Simulation summary

DFT (PBE) gives a neutral germanium-site vacancy (next to 2 Ge and 2 Si) in Si2GeSn (space group Cm) (cell size N_atoms = 36) a mean outward shift of the defect site's first shell of neighbours of -0.354 Å and a largest shift of a host atom of 0.624 Å.

Experiment gives Cu2GeSe3 (Cc) a volume of 21.48 Å³/atom (293 K, diffraction). PET-OMAD-S (machine-learned potential) predicts that orthorhombic copper germanium selenide has a volume of 21.1 Å³/atom.

DFT (PBE) gives NaLiTaNbS6 (space group R3) (remark: doubtful: the cell and its end members may not have kept one structure) an energy of mixing from Li2TaNbS6 and Na2TaNbS6 in the R3 structure of 10.51 meV/atom.

DFT (PBEsol) predicts that the (11-20) InAl4Sb5 surface (space group R3m) (thickness t = 6.6 Å) (remark: doubtful) has a work function of 4.87 eV.

DFT (PBEsol) predicts that the (11-20) surface of SnSi5 (space group P3m1) (6.0 Å film, hydrogen-capped) has an ionization energy of 4.80 eV.

As measured, GeO2 (P41212) has a = 4.99, c = 7.06 Å (α-cristobalite type). DFT (PBEsol) gives α-cristobalite germanium oxide (space group P4_12_12) a lattice constant a of 4.966 Å and a lattice constant c of 7.175 Å.

DFT (PBE) predicts that In2AsP (space group P-4m2) has a density of 4.973 g/cm³, a mean distance to the nearest neighbour of 2.616 Å, a mean distance from As to its 4 nearest neighbours of 2.660 Å and a mean distance from P to its 4 nearest neighbours of 2.601 Å.

MACE-MPA-0 (machine-learned potential) gives a neutral nitrogen-site vacancy in half-Heusler lithium zinc nitride (48-atom supercell, elemental reference states) a formation energy of 1.99 eV.